DFT results

According to PBE+D4, the (010) face of H-lanthanum borate (#11) (10.3 Å film) has a theoretical band gap of 3.80 eV.
According to TPSS, TaVSe8 (P422) has a theoretical band gap of 0.00 eV.
According to MS2, lithium fluoride has a theoretical band gap of 10.45 eV. Experiment gives LiF (Fm-3m) a band gap of 14.2 eV.
At the DFT-PBEsol level, Cd2SO (P-4m2) shows a theoretical band gap of 0.00 eV.
At the DFT-HSE06 level, beta-germanium nitride shows a theoretical band gap of 3.38 eV.
At the LDA (VWN) level, HfSSi (#129) shows a theoretical band gap of 0.00 eV. As measured, it has a band gap of 0 eV (PbFCl-type tetragonal, metallic, no gap).
At the DFT-PBE level, the (001) face of m-hafnia (5.2 Å film) shows a theoretical band gap of 4.31 eV. In the lab, bulk HfO2 (monoclinic, P21/c) shows a band gap of 5.8 eV.
At the PBE+D4 level, the (110) surface of CaLaCd2 (Fm-3m) (5.4 Å film) shows a theoretical band gap of 0.00 eV.
At the DFT-PBEsol level, Nb3V (#51) shows a theoretical band gap of 0.00 eV.
According to HSE06@PBE, the (11-20) surface of GaAlO3 (R3c) (9.8 Å film) has a theoretical band gap of 3.98 eV. As measured, GaAlO3 (alloy, R-3c) has a band gap of 6.45 eV (film, XPS energy-loss onset).
At the DFT-PBEsol level, the (010) face of CCrN2Nb2 (#44) (8.6 Å film) shows a theoretical band gap of 0.00 eV.
At the MS2 level, the (111) face of barium (#225) (3.6 Å film) shows a theoretical band gap of 0.00 eV. In experiments on bulk Ba (Im-3m), the band gap is 0 eV (a metal, no gap).